Computed values

Ag2Cu3NiSn2 (space group Amm2, orthorhombic), +2% biaxial strain in the (001) plane, other dimensions held by DFT-PBEsol → ⟨d_NN⟩ 2.687 Å, shortest Ni nearest-neighbour distance 2.687 Å, longest Ni bond length in the first coordination shell 2.977 Å
rock-salt NbN by DFT-PBE → bulk elastic modulus 310 GPa [lab value: bulk modulus 292 GPa (single crystal, from measured single-crystal elastic constants)]
AuNiB (space group Pmn21) by DFT-PBEsol → electronic density of states near the Fermi level (within about 0.2 eV) 0.182 states/eV per atom
MnFe2NiGe2 (space group P3m1, trigonal) by DFT-PBEsol → E_f -0.19 eV per atom
RuFeS4 (space group P2/m, monoclinic), +1% biaxial strain in the (010) plane by DFT-HSE06 → theoretical minimum direct energy gap 2.289 eV
alpha-quartz SiO2 (space group P3221, trigonal), -1% biaxial strain in the (0001) plane by BKS (force field) → strain energy per atom 0.756 meV atom⁻¹, half-trace of the in-plane stress tensor (compression negative) -0.969 GPa
R8 Ge (space group R-3), at 2.5 GPa by DFT-PBE → V/N 20.8 Å³ per atom [lab value: Ge (Fd-3m) at ambient pressure: volume 22.64 Å³/atom (298 K, diffraction)]
beta′-AgZn (space group Pm-3m, cubic), -2.25% biaxial strain in the (001) plane by WC → V/N 15.1 Å³ per atom [lab value: unstrained AgZn (Pm-3m): volume 15.72 Å³/atom (diffraction)]
SnSe, 2D slab by DFT-PBE (remark: doubtful) → ionization potential 6.19 eV
β-MnO2 (space group P42/mnm), -1.5% biaxial strain in the (100) plane by MACE-MPA-0 (machine-learned potential) → V/N 9.7 Å³ per atom [lab value: unstrained MnO2 (P42/mnm): volume 9.24 Å³/atom (diffraction)]
In6WO12 (space group R-3, rhombohedral), +4.5% biaxial strain in the (0001) plane by DFT-HSE06 → theoretical energy gap 3.38 eV
BaPb2Zr3O9 (space group Amm2), +3% uniaxial strain along [100] by PET-OMAD-S (machine-learned potential) → strain energy per atom 8.467 meV atom⁻¹, stress along the uniaxial loading direction (positive for tension) 6.078 GPa
Nb2O5 (space group P21/m, monoclinic) by PBE+D3(BJ) → ΔE (vs. C2/c phase) 58.46 meV atom⁻¹
IrCo2Al (space group P4/mmm) by DFT-PBE → mass density 11.40 g/cm³, ⟨d_NN⟩ 2.502 Å, length of lattice vector a 2.771 Å, Ir-site bond length averaged over the 12 nearest neighbours 2.647 Å
KLiNb2O6 (space group C2, monoclinic), +1.6% biaxial strain in the (001) plane by rSCAN → theoretical minimum direct energy gap 3.797 eV
beta-Zn2V2O7 (space group C2/m, monoclinic), -1.2% uniaxial strain along [100] by DFT-r2SCAN (remark: doubtful) → hole effective mass (harmonic mean over directions) 2.561 m0
LaScTa2O8 (space group C2, monoclinic) by DFT-PBE → V/N 12.7 Å³ per atom
CdSn3Cu2O6 (space group P4mm), -0.75% biaxial strain in the (001) plane by PBE+D3(BJ) → electronic density of states near the Fermi level (within about 0.4 eV) 0.249 states/eV per atom, electron spin polarization in an energy window around E_F -2.90 %, strain energy per atom 0.998 meV atom⁻¹, half-trace of the in-plane stress tensor (compression negative) -1.571 GPa
hexagonal WC (space group P-6m2, hexagonal), at 4 GPa by DFT-PBE → out-of-plane (c-axis) ρλ product 29.27 10⁻¹⁶ Ω m²
ZrTi3Si4 (space group Pmmm) by DFT-PBEsol → E_f -0.60 eV per atom
TaMoN2 (space group P-3m1, trigonal), +0.8% biaxial strain in the (10-10) plane by DFT-PBE → V/N 10.6 Å³ per atom
smithsonite (ZnCO3) (space group R-3c, rhombohedral), +1.6% biaxial strain in the (0001) plane by DFT-r2SCAN (remark: without LO-TO splitting) → highest optical phonon frequency at Γ 1401 1/cm [lab value: unstrained ZnCO3 (R-3c): highest zone-centre phonon 1408 cm⁻¹ (powder, Raman)]
Pb3HfZr2O9 (space group Cmmm, orthorhombic) by PBE0 → theoretical minimum direct energy gap 4.219 eV
Ni3Al (space group Pm-3m, cubic), on the lattice of Ni3Sb by DFT-PBEsol (remark: without LO-TO splitting) → highest optical phonon frequency at Γ 252 1/cm
Ta2Nb2CN3 (space group P3m1), +1.5% biaxial strain in the (0001) plane by DFT-PBEsol → electronic density of states near the Fermi level (within about 0.2 eV) 0.271 states/eV per atom
Mg5STe4 (space group R3m, rhombohedral) by DFT-r2SCAN → hole effective mass (harmonic mean over directions) 0.542 m0
TiSi2C3 (space group I-4m2, tetragonal), -1% biaxial strain in the (001) plane by DFT-r2SCAN → strain energy per atom 2.590 meV atom⁻¹, half-trace of the in-plane stress tensor (compression negative) -3.739 GPa
LaScF6 (space group P-3m1, trigonal) by DFT-PBE → V/N 15.2 Å³ per atom
SnSi7 (space group P-43m), -0.5% biaxial strain in the (001) plane by DFT-HSE06 → theoretical energy gap 0.74 eV
NbWTaSi6 (space group Fmm2, orthorhombic) by DFT-PBEsol → theoretical energy gap 0.00 eV
AuSbSe2 (space group P4mm) by PBE+D3(BJ) → average Fermi velocity 9.436 10⁵ m/s
InGaS2 (space group P63mc, hexagonal), +1.5% biaxial strain in the (0001) plane by DFT (LDA) → theoretical minimum direct energy gap 0.475 eV